[DFT (LDA)] titanium monocarbide (P-6m2), keeping the MoC lattice: density of states within about 0.2 eV of the Fermi energy = 0.221 states/eV per atom
[DFT-PBEsol] Co₄NiCu₃ (R-3m), -0.5% isotropic strain within the (10-10) plane: density of states within about 0.2 eV of the Fermi energy = 1.060 states/eV per atom, spin polarization ratio near the Fermi energy = -71.54 %, largest local spin magnetic moment μ_spin = 1.604 μ_B, E_strain = 0.638 meV/atom, avg. in-plane stress (+ = tension) = -1.782 GPa
[DFT-r2SCAN] barium iron tantalate (P4/mmm), keeping the Sr₂FeTaO₆ lattice: density of states within about 0.2 eV of the Fermi energy = 0.153 states/eV per atom, spin polarization ratio near the Fermi energy = -64.21 %
[DFT (LDA)] TiMn₂ (Fd-3m), tetrahedral magnetic structure: density of states within about 0.2 eV of the Fermi energy = 1.619 states/eV per atom, largest local spin magnetic moment μ_spin = 0.000 μ_B
[DFT-r2SCAN] BaRhPb₃ (I4mm): density of states within about 0.2 eV of the Fermi energy = 0.458 states/eV per atom, Hill-averaged shear modulus GH = 22.26 GPa, Young's modulus E in the Hill approximation = 59.01 GPa, single-crystal elastic constant C11 = 94.24 GPa, single-crystal elastic constant C12 = 31.92 GPa, single-crystal elastic constant C13 = 42.54 GPa
[TM] Ir₂TiGa (Fm-3m): density of states within about 0.2 eV of the Fermi energy = 1.281 states/eV per atom, average electron speed at the Fermi level = 1.866 10⁵ m/s
[r²SCAN+SOC] Pt₂In (P6₃/mmc), external pressure of 15 GPa: density of states within about 0.2 eV of the Fermi energy = 0.270 states/eV per atom
[DFT-PBEsol] MnFeRhGe (F-43m): density of states within about 0.2 eV of the Fermi energy = 0.638 states/eV per atom, average electron speed at the Fermi level = 1.789 10⁵ m/s, spin polarization ratio near the Fermi energy = 89.10 %, Hill-averaged shear modulus GH = 91.47 GPa, Young's modulus E in the Hill approximation = 242.3 GPa, single-crystal elastic constant C11 = 310.2 GPa
[WC] FeIr3 (Pm-3m): density of states within about 0.2 eV of the Fermi energy = 1.249 states/eV per atom, average electron speed at the Fermi level = 3.217 10⁵ m/s, spin polarization ratio near the Fermi energy = 29.88 %, largest local spin magnetic moment μ_spin = 2.775 μ_B
[DFT-PBEsol] Ti₂SnO (P6₃/mmc): density of states within about 0.2 eV of the Fermi energy = 0.619 states/eV per atom
[r²SCAN+rVV10] Sn2VSe5Te (P3m1): density of states within about 0.2 eV of the Fermi energy = 0.454 states/eV per atom, spin polarization ratio near the Fermi energy = 63.73 %, largest local spin magnetic moment μ_spin = 1.721 μ_B
[TM] L12 Fe₃Ge, +3% isotropic strain within the (001) plane: density of states within about 0.2 eV of the Fermi energy = 0.683 states/eV per atom, average electron speed at the Fermi level = 2.794 10⁵ m/s, spin polarization ratio near the Fermi energy = -31.58 %, largest local spin magnetic moment μ_spin = 2.343 μ_B, E_strain = 10.65 meV/atom, avg. in-plane stress (+ = tension) = 3.741 GPa [experiment: unstrained Fe3Ge (Pm-3m): ordered moment = 2.2 μB (for Fe, by magnetisation measurements)]
[rSCAN] TaRu₂P₂ (P-3m1): density of states within about 0.2 eV of the Fermi energy = 0.649 states/eV per atom
[DFT-r2SCAN] PtNiCu3Al5 (P4mm): density of states within about 0.2 eV of the Fermi energy = 0.218 states/eV per atom, single-crystal elastic constant C11 = 189.2 GPa, single-crystal elastic constant C12 = 121.1 GPa, single-crystal elastic constant C13 = 146.3 GPa, single-crystal elastic constant C44 = 111.3 GPa
[TM] Zr2Co2Ni (Immm), +0.8% biaxial strain in the (001) plane: density of states within about 0.2 eV of the Fermi energy = 1.155 states/eV per atom
[AM05] TaCu (Pm-3m): density of states within about 0.2 eV of the Fermi energy = 0.466 states/eV per atom, average electron speed at the Fermi level = 3.684 10⁵ m/s